Computed values

r2SCANh predicts that CdHg3TeSe3 [Cm] has a calculated Eg of 0.20 eV.
DFT (r2SCAN) gives face-centered cubic gold (+3% equibiaxial strain in (111)) an a of 4.154 Å, a calculated density of 18.31 g/cc, a mean NN distance of 2.870 Å, a d_min(Au–first shell) of 2.870 Å, a longest center-to-vertex distance in the Au coordination polyhedron of 3.003 Å and a relative change in the (111) interplanar spacing of -3.905 %. Experimentally, unstrained Au (Fm-3m) has a density of 19.32 g/cm³ (cast). Experimentally, unstrained Au (fcc, Fm-3m) has a = 4.08 Å.
DFT-PBEsol predicts that AuSbO4 [C2/c] has a B0 of 38 GPa.
SCAN+rVV10 gives Ag [Fm-3m] (+1.5% biaxial strain in the (111) plane) a ρ0λ within the basal plane of 8.681 10⁻¹⁶ Ω m² and a product of resistivity and electron mean free path along the c direction of 8.439 10⁻¹⁶ Ω m².